Simulation summary

Cu, +1.8% shear strain between [001] and [110] by EAM (force field) -> total energy per atom referenced to zero strain 1.047 meV/atom, shear stress component 1.549 GPa
Cu2MgBa [R3m] by HSE06 hybrid DFT -> C13 21.38 GPa, C33 36.76 GPa, C44 8.51 GPa, Poisson's ratio (Voigt–Reuss–Hill average) 0.335, aggregate compressional wave velocity V_P 3.222 km/s, v_t (polycrystal) 1.604 km/s
TaScMg [I4mm], on the lattice of MgScZr by LDA+SOC -> average DOS within approximately ±0.2 eV of the Fermi level 0.959 states/eV per atom, mean Fermi velocity ⟨v_F⟩ 2.682 10⁵ m/s
Rh3TiY2 [P4/mmm], on the lattice of Sc2TiRh3 by r2SCAN meta-GGA -> out-of-plane (c-axis) ρλ product 8.963 10⁻¹⁶ Ω m²
CdGeI4 [P2/m] by DFT-LDA -> volume per atom 34 A^3/atom
CuSnBiTe [R3m] by GGA-PBEsol -> bulk modulus K 47 GPa
Pt5Hf [Cmmm] by r2SCAN meta-GGA (remark: without LO-TO splitting) -> maximum zone-center phonon frequency (no LO-TO splitting) 172 cm-1
InSc2LaN4 [Pmmm] by PET-OMat-S (machine-learned potential) (remark: without LO-TO splitting) -> maximum zone-center phonon frequency (no LO-TO splitting) 577 cm-1
Ba2CaRuO6 [I4/m] by HSE12s (remark: not the ground state) -> maximum atom-resolved spin moment 1.469 μ_B
BaTiAs2O8 [P-3] by GGA-PBEsol -> C33 66.26 GPa, C44 32.28 GPa, Poisson's ratio (Voigt–Reuss–Hill average) 0.209, aggregate compressional wave velocity V_P 4.276 km/s, v_t (polycrystal) 2.594 km/s, Debye temperature from elastic constants 351.5 K
GaNb2C MAX phase [P6_3/mmc] by mBEEF -> average DOS within approximately ±0.2 eV of the Fermi level 0.420 states/eV per atom
ordered SnS0.4Se0.4Te0.2 [R3m] by r2SCAN meta-GGA (remark: doubtful: the gap is so narrow that the bands may be inverted) -> CBM effective mass 0.15 m0
Sn2PbMgTe4 [P2/m] by GW (G0W0 from HSE06) -> calculated min. direct gap 0.641 eV
Sr2Ni3 [Immm] by GGA-PBEsol -> aggregate compressional wave velocity V_P 4.052 km/s, v_t (polycrystal) 2.193 km/s, Debye temperature from elastic constants 270.9 K
ordered ZnSn0.5Si0.5As2 [I-42m], -0.8% biaxial strain in the (001) plane by HSE06 hybrid DFT -> unit-cell parameter a 5.665 Å, c 11.58 Å, crystallographic density D_x 5.158 g/cm³, average nearest-neighbor distance ⟨d_NN⟩ 2.422 Å, smallest first-neighbour distance of silicon 2.370 Å, maximum distance from Si to its first-shell neighbors 2.370 Å
Ga2Cu3ScO6 [P-3m1] by AK13 -> relative permittivity ε_r (electronic contribution, averaged over directions) 5.251, orientationally averaged refractive index in the long-wavelength limit 2.292
CdZn4Se5 [R3m], -2.25% biaxial strain in the (0001) plane, other dimensions held by HSE06 hybrid DFT (remark: without LO-TO splitting) -> maximum zone-center phonon frequency (no LO-TO splitting) 252 cm-1
L12 Mn3Ge [Pm-3m] by r2SCAN+SOC -> average DOS within approximately ±0.2 eV of the Fermi level 0.615 states/eV per atom, maximum atom-resolved spin moment 3.192 μ_B, largest single-atom μ_orb (magnitude) 0.003 μ_B; vs measured: ordered moment 0.87 μB (powder, for Mn, saturation magnetisation per Mn)
Sc4AsS4 [I4/m] by SevenNet-0 (machine-learned potential) (remark: without LO-TO splitting) -> maximum zone-center phonon frequency (no LO-TO splitting) 273 cm-1
InIrTaLi [F-43m] by HSE06 hybrid DFT (remark: doubtful) -> hole effective mass m_h* harmonically averaged over directions 0.355 m0
AlCuPtRu [Pmmm] by HSE06 hybrid DFT -> calculated electronic band gap 0.0 eV
Al2Zr [P6/mmm], -4.5% uniaxial strain along [1-100], other dimensions held by r2SCAN meta-GGA -> lowest zone-centre optic mode frequency (negative when imaginary) 151.8 cm-1
ZnIrLa [P-6m2] by TM -> volume per atom 21 A^3/atom
ordered InP0.2Sb0.8 [R3m], -3% biaxial strain in the (0001) plane by BLYP -> volume per atom 36 A^3/atom